Simulation summary

| Compound | Symmetry | Method | Remark | Result | measured |
|---|---|---|---|---|---|
| Zr₅ZnSb₃ | #193 | r²SCAN | metallic, and in good metals electrons carry most of the heat | electronic contribution to the thermal conductivity at 300 K (Wiedemann–Franz law) 15 W m⁻¹ K⁻¹; ratio of bulk modulus to shear modulus 1.62; longitudinal elastic wave velocity (vl) 5.34 km s⁻¹; shear-wave speed cs 3.10 km s⁻¹; average sound velocity 3.44 km s⁻¹; Debye temp. 372 K; minimum phonon thermal conductivity 0.84 W m⁻¹ K⁻¹ | - |
| AgPdO₂ | #47 | r²SCAN | metallic, and in good metals electrons carry most of the heat | electronic contribution to the thermal conductivity at 300 K (Wiedemann–Franz law) 17 W m⁻¹ K⁻¹; ratio of bulk modulus to shear modulus 6.44; longitudinal elastic wave velocity (vl) 4.68 km s⁻¹; shear-wave speed cs 1.68 km s⁻¹; average sound velocity 1.91 km s⁻¹; Debye temp. 238 K; minimum phonon thermal conductivity 0.78 W m⁻¹ K⁻¹ | - |
| Zr₅Sn₃O | #193 | r²SCAN | metallic, and in good metals electrons carry most of the heat | electronic contribution to the thermal conductivity at 300 K (Wiedemann–Franz law) 10 W m⁻¹ K⁻¹; ratio of bulk modulus to shear modulus 1.93; longitudinal elastic wave velocity (vl) 5.32 km s⁻¹; shear-wave speed cs 2.95 km s⁻¹; average sound velocity 3.28 km s⁻¹; Debye temp. 362 K; minimum phonon thermal conductivity 0.85 W m⁻¹ K⁻¹ | - |
| YRhSn | #189 | r²SCAN | metallic, and in good metals electrons carry most of the heat | electronic thermal conductivity at 300 K from the Wiedemann–Franz law (PBEsol+SOC) 11 W m⁻¹ K⁻¹; ratio of bulk modulus to shear modulus 2.63; longitudinal elastic wave velocity (vl) 4.61 km s⁻¹; shear-wave speed cs 2.32 km s⁻¹; average sound velocity 2.60 km s⁻¹; Debye temp. 280 K; minimum phonon thermal conductivity 0.68 W m⁻¹ K⁻¹ | - |
| Pd₂TiSb | #123 | r²SCAN | metallic, and in good metals electrons carry most of the heat | electronic contribution to the thermal conductivity at 300 K (Wiedemann–Franz law) 26 W m⁻¹ K⁻¹; ratio of bulk modulus to shear modulus 3.07; longitudinal elastic wave velocity (vl) 4.83 km s⁻¹; shear-wave speed cs 2.30 km s⁻¹; average sound velocity 2.59 km s⁻¹; Debye temp. 302 K; minimum phonon thermal conductivity 0.80 W m⁻¹ K⁻¹ | - |
| ScGa | Cmcm | r²SCAN | metallic, and in good metals electrons carry most of the heat | electronic contribution to the thermal conductivity at 300 K (Wiedemann–Franz law) 21 W m⁻¹ K⁻¹; ratio of bulk modulus to shear modulus 1.60; longitudinal elastic wave velocity (vl) 5.64 km s⁻¹; shear-wave speed cs 3.30 km s⁻¹; average sound velocity 3.66 km s⁻¹; Debye temp. 402 K; minimum phonon thermal conductivity 0.93 W m⁻¹ K⁻¹ | - |
| Ti₄InGeC₂ | #187 | r²SCAN | metallic, and in good metals electrons carry most of the heat | electronic contribution to the thermal conductivity at 300 K (Wiedemann–Franz law) 36 W m⁻¹ K⁻¹; ratio of bulk modulus to shear modulus 1.36; longitudinal elastic wave velocity (vl) 7.11 km s⁻¹; shear-wave speed cs 4.33 km s⁻¹; average sound velocity 4.79 km s⁻¹; Debye temp. 589 K; minimum phonon thermal conductivity 1.5 W m⁻¹ K⁻¹ | - |
| GdSnO | #129 | r²SCAN | metallic, and in good metals electrons carry most of the heat | Wiedemann–Franz estimate of the electron thermal conductivity in PBEsol at 300 K 28 W m⁻¹ K⁻¹; ratio of bulk modulus to shear modulus 2.19; longitudinal elastic wave velocity (vl) 3.97 km s⁻¹; shear-wave speed cs 2.11 km s⁻¹; average sound velocity 2.36 km s⁻¹; Debye temp. 255 K; minimum phonon thermal conductivity 0.60 W m⁻¹ K⁻¹ | - |
| Zr₂Ir₃In₂ | #166 | r²SCAN | metallic, and in good metals electrons carry most of the heat | Wiedemann–Franz estimate of the electron thermal conductivity in PBEsol at 300 K 44 W m⁻¹ K⁻¹; ratio of bulk modulus to shear modulus 2.94; longitudinal elastic wave velocity (vl) 4.38 km s⁻¹; shear-wave speed cs 2.12 km s⁻¹; average sound velocity 2.38 km s⁻¹; Debye temp. 265 K; minimum phonon thermal conductivity 0.67 W m⁻¹ K⁻¹ | - |
| IrAl₃ | #194 | r²SCAN | metallic, and in good metals electrons carry most of the heat | electronic contribution to the thermal conductivity at 300 K (Wiedemann–Franz law) 28 W m⁻¹ K⁻¹; ratio of bulk modulus to shear modulus 2.60; longitudinal elastic wave velocity (vl) 5.81 km s⁻¹; shear-wave speed cs 2.93 km s⁻¹; average sound velocity 3.28 km s⁻¹; Debye temp. 394 K; minimum phonon thermal conductivity 1.1 W m⁻¹ K⁻¹ | - |
| Ti₄P₃ | #220 | r²SCAN | metallic, and in good metals electrons carry most of the heat | electronic contribution to the thermal conductivity at 300 K (Wiedemann–Franz law) 11 W m⁻¹ K⁻¹; ratio of bulk modulus to shear modulus 1.92; longitudinal elastic wave velocity (vl) 7.60 km s⁻¹; shear-wave speed cs 4.22 km s⁻¹; average sound velocity 4.70 km s⁻¹; Debye temp. 573 K; minimum phonon thermal conductivity 1.5 W m⁻¹ K⁻¹ | - |
| Y₂PtZn | #38 | r²SCAN | metallic, and in good metals electrons carry most of the heat | electronic contribution to the thermal conductivity at 300 K (Wiedemann–Franz law) 18 W m⁻¹ K⁻¹; ratio of bulk modulus to shear modulus 3.65; longitudinal elastic wave velocity (vl) 3.79 km s⁻¹; shear-wave speed cs 1.70 km s⁻¹; average sound velocity 1.91 km s⁻¹; Debye temp. 201 K; minimum phonon thermal conductivity 0.50 W m⁻¹ K⁻¹ | - |
| SmAg₂Si₂ | #139 | r²SCAN | metallic, and in good metals electrons carry most of the heat | electronic contribution to the thermal conductivity at 300 K (Wiedemann–Franz law) 61 W m⁻¹ K⁻¹; ratio of bulk modulus to shear modulus 1.70; longitudinal elastic wave velocity (vl) 5.00 km s⁻¹; shear-wave speed cs 2.87 km s⁻¹; average sound velocity 3.19 km s⁻¹; Debye temp. 357 K; minimum phonon thermal conductivity 0.85 W m⁻¹ K⁻¹ | - |
| Mg₄SnSb | #123 | r²SCAN | metallic, and in good metals electrons carry most of the heat | Wiedemann–Franz estimate of the electron thermal conductivity in PBEsol at 300 K 30 W m⁻¹ K⁻¹; ratio of bulk modulus to shear modulus 8.12; longitudinal elastic wave velocity (vl) 3.67 km s⁻¹; shear-wave speed cs 1.19 km s⁻¹; average sound velocity 1.36 km s⁻¹; Debye temp. 136 K; minimum phonon thermal conductivity 0.38 W m⁻¹ K⁻¹ | - |
| SrMg2PtSi | I4mm | r²SCAN | metallic, and in good metals electrons carry most of the heat | electronic contribution to the thermal conductivity at 300 K (Wiedemann–Franz law) 55 W m⁻¹ K⁻¹; ratio of bulk modulus to shear modulus 2.04; longitudinal elastic wave velocity (vl) 4.45 km s⁻¹; shear-wave speed cs 2.43 km s⁻¹; average sound velocity 2.71 km s⁻¹; Debye temp. 287 K; minimum phonon thermal conductivity 0.66 W m⁻¹ K⁻¹ | - |
| ω-titanium | - | r²SCAN | metallic, and in good metals electrons carry most of the heat | electronic contribution to the thermal conductivity at 300 K (Wiedemann–Franz law) 13 W m⁻¹ K⁻¹; ratio of bulk modulus to shear modulus 1.69; longitudinal elastic wave velocity (vl) 6.75 km s⁻¹; shear-wave speed cs 3.88 km s⁻¹; average sound velocity 4.31 km s⁻¹; Debye temp. 499 K; minimum phonon thermal conductivity 1.2 W m⁻¹ K⁻¹ | Ti (P63/mmc): longitudinal speed of sound 6.07 km/s (polycrystal, 295 K), transverse speed of sound 3.125 km/s (polycrystal, 295 K), mean speed of sound 3.499 km/s (Debye average of CRC Handbook measured speeds); Ti (hcp, P63/mmc): Debye temperature 425 K (calorimetric, low-temperature limit, critically evaluated) |
| tungsten (W) | - | r²SCAN | metallic, and in good metals electrons carry most of the heat | electronic contribution to the thermal conductivity at 300 K (Wiedemann–Franz law) 140 W m⁻¹ K⁻¹; ratio of bulk modulus to shear modulus 1.98; longitudinal elastic wave velocity (vl) 5.30 km s⁻¹; shear-wave speed cs 2.91 km s⁻¹; average sound velocity 3.24 km s⁻¹; Debye temp. 384 K; minimum phonon thermal conductivity 0.98 W m⁻¹ K⁻¹ | longitudinal speed of sound 5180 m/s (298 K, annealed), transverse speed of sound 2890 m/s (298 K, annealed), Debye temperature 400 K (calorimetric, low-temperature limit) |
| Zn | C2/m | r²SCAN | metallic, and in good metals electrons carry most of the heat | electronic contribution to the thermal conductivity at 300 K (Wiedemann–Franz law) 86 W m⁻¹ K⁻¹; ratio of bulk modulus to shear modulus 1.98; longitudinal elastic wave velocity (vl) 4.19 km s⁻¹; shear-wave speed cs 2.30 km s⁻¹; average sound velocity 2.57 km s⁻¹; Debye temp. 314 K; minimum phonon thermal conductivity 0.83 W m⁻¹ K⁻¹ | Zn (P63/mmc): transverse speed of sound 2.44 km/s (polycrystal, 295 K), mean speed of sound 2.708 km/s (Debye average of CRC Handbook measured speeds), Debye temperature 329 K (compiled low-temperature limit); Zn (phase not stated): longitudinal speed of sound 4.21 km/s (bulk (plate) velocity) |
| Ti₂AuC MAX phase | - | r²SCAN | metallic, and in good metals electrons carry most of the heat | electronic contribution to the thermal conductivity at 300 K (Wiedemann–Franz law) 14 W m⁻¹ K⁻¹; ratio of bulk modulus to shear modulus 2.56; longitudinal elastic wave velocity (vl) 5.35 km s⁻¹; shear-wave speed cs 2.71 km s⁻¹; average sound velocity 3.04 km s⁻¹; Debye temp. 377 K; minimum phonon thermal conductivity 1.0 W m⁻¹ K⁻¹ | - |
| TiNiSi-type MnNiSi | - | r²SCAN | metallic, and in good metals electrons carry most of the heat | Wiedemann–Franz estimate of the electron thermal conductivity in PBEsol at 300 K 27 W m⁻¹ K⁻¹; ratio of bulk modulus to shear modulus 1.76; longitudinal elastic wave velocity (vl) 6.47 km s⁻¹; shear-wave speed cs 3.68 km s⁻¹; average sound velocity 4.09 km s⁻¹; Debye temp. 532 K; minimum phonon thermal conductivity 1.5 W m⁻¹ K⁻¹ | - |
| C40 NbSi2 | P6422 | r²SCAN | metallic, and in good metals electrons carry most of the heat | electronic contribution to the thermal conductivity at 300 K (Wiedemann–Franz law) 24 W m⁻¹ K⁻¹; ratio of bulk modulus to shear modulus 1.21; longitudinal elastic wave velocity (vl) 8.26 km s⁻¹; shear-wave speed cs 5.17 km s⁻¹; average sound velocity 5.70 km s⁻¹; Debye temp. 695 K; minimum phonon thermal conductivity 1.7 W m⁻¹ K⁻¹ | Debye temperature 608 K (calorimetric, low-temperature specific heat) |
| Y₃HfZn₄ | #123 | r²SCAN | metallic, and in good metals electrons carry most of the heat | electronic contribution to the thermal conductivity at 300 K (Wiedemann–Franz law) 11 W m⁻¹ K⁻¹; ratio of bulk modulus to shear modulus 1.85; longitudinal elastic wave velocity (vl) 4.36 km s⁻¹; shear-wave speed cs 2.44 km s⁻¹; average sound velocity 2.72 km s⁻¹; Debye temp. 292 K; minimum phonon thermal conductivity 0.67 W m⁻¹ K⁻¹ | - |
| Ti₂ReB₂ | #127 | r²SCAN | metallic, and in good metals electrons carry most of the heat | electronic contribution to the thermal conductivity at 300 K (Wiedemann–Franz law) 64 W m⁻¹ K⁻¹; ratio of bulk modulus to shear modulus 1.29; longitudinal elastic wave velocity (vl) 7.67 km s⁻¹; shear-wave speed cs 4.73 km s⁻¹; average sound velocity 5.22 km s⁻¹; Debye temp. 697 K; minimum phonon thermal conductivity 1.9 W m⁻¹ K⁻¹ | - |
| HfTiAl2 | P4/mmm | r²SCAN | metallic, and in good metals electrons carry most of the heat | electronic contribution to the thermal conductivity at 300 K (Wiedemann–Franz law) 40 W m⁻¹ K⁻¹; ratio of bulk modulus to shear modulus 1.61; longitudinal elastic wave velocity (vl) 5.68 km s⁻¹; shear-wave speed cs 3.31 km s⁻¹; average sound velocity 3.67 km s⁻¹; Debye temp. 422 K; minimum phonon thermal conductivity 1.0 W m⁻¹ K⁻¹ | - |
| Zr₂ZnAl₃ | #166 | r²SCAN | metallic, and in good metals electrons carry most of the heat | electronic contribution to the thermal conductivity at 300 K (Wiedemann–Franz law) 34 W m⁻¹ K⁻¹; ratio of bulk modulus to shear modulus 1.18; longitudinal elastic wave velocity (vl) 6.99 km s⁻¹; shear-wave speed cs 4.40 km s⁻¹; average sound velocity 4.85 km s⁻¹; Debye temp. 558 K; minimum phonon thermal conductivity 1.3 W m⁻¹ K⁻¹ | - |
| Zr₂AuZn | #139 | r²SCAN | metallic, and in good metals electrons carry most of the heat | Wiedemann–Franz estimate of the electron thermal conductivity in PBEsol at 300 K 30 W m⁻¹ K⁻¹; ratio of bulk modulus to shear modulus 3.61; longitudinal elastic wave velocity (vl) 4.04 km s⁻¹; shear-wave speed cs 1.82 km s⁻¹; average sound velocity 2.05 km s⁻¹; Debye temp. 228 K; minimum phonon thermal conductivity 0.60 W m⁻¹ K⁻¹ | - |
| ThCu2Si2 | I4/mmm | r²SCAN | metallic, and in good metals electrons carry most of the heat | electronic contribution to the thermal conductivity at 300 K (Wiedemann–Franz law) 29 W m⁻¹ K⁻¹; ratio of bulk modulus to shear modulus 1.74; longitudinal elastic wave velocity (vl) 5.40 km s⁻¹; shear-wave speed cs 3.08 km s⁻¹; average sound velocity 3.42 km s⁻¹; Debye temp. 400 K; minimum phonon thermal conductivity 0.99 W m⁻¹ K⁻¹ | - |
| Nb₂BP | #194 | r²SCAN | metallic, and in good metals electrons carry most of the heat | electronic contribution to the thermal conductivity at 300 K (Wiedemann–Franz law) 32 W m⁻¹ K⁻¹; ratio of bulk modulus to shear modulus 1.48; longitudinal elastic wave velocity (vl) 7.79 km s⁻¹; shear-wave speed cs 4.65 km s⁻¹; average sound velocity 5.14 km s⁻¹; Debye temp. 633 K; minimum phonon thermal conductivity 1.6 W m⁻¹ K⁻¹ | - |
| Ca₂NiAuN | #123 | r²SCAN | metallic, and in good metals electrons carry most of the heat | electronic contribution to the thermal conductivity at 300 K (Wiedemann–Franz law) 45 W m⁻¹ K⁻¹; ratio of bulk modulus to shear modulus 1.93; longitudinal elastic wave velocity (vl) 4.69 km s⁻¹; shear-wave speed cs 2.60 km s⁻¹; average sound velocity 2.89 km s⁻¹; Debye temp. 330 K; minimum phonon thermal conductivity 0.80 W m⁻¹ K⁻¹ | - |
| Ni₆SiSb | #123 | r²SCAN | metallic, and in good metals electrons carry most of the heat | Wiedemann–Franz estimate of the electron thermal conductivity in PBEsol at 300 K 34 W m⁻¹ K⁻¹; ratio of bulk modulus to shear modulus 2.30; longitudinal elastic wave velocity (vl) 6.03 km s⁻¹; shear-wave speed cs 3.17 km s⁻¹; average sound velocity 3.54 km s⁻¹; Debye temp. 467 K; minimum phonon thermal conductivity 1.4 W m⁻¹ K⁻¹ | - |
| BaPt₃ | #166 | r²SCAN | metallic, and in good metals electrons carry most of the heat | electronic contribution to the thermal conductivity at 300 K (Wiedemann–Franz law) 57 W m⁻¹ K⁻¹; ratio of bulk modulus to shear modulus 2.58; longitudinal elastic wave velocity (vl) 3.31 km s⁻¹; shear-wave speed cs 1.67 km s⁻¹; average sound velocity 1.88 km s⁻¹; Debye temp. 192 K; minimum phonon thermal conductivity 0.44 W m⁻¹ K⁻¹ | - |
| Ho4PdGa12 | Im-3m | r²SCAN | metallic, and in good metals electrons carry most of the heat | electronic contribution to the thermal conductivity at 300 K (Wiedemann–Franz law) 28 W m⁻¹ K⁻¹; ratio of bulk modulus to shear modulus 1.48; longitudinal elastic wave velocity (vl) 4.45 km s⁻¹; shear-wave speed cs 2.65 km s⁻¹; average sound velocity 2.94 km s⁻¹; Debye temp. 332 K; minimum phonon thermal conductivity 0.78 W m⁻¹ K⁻¹ | - |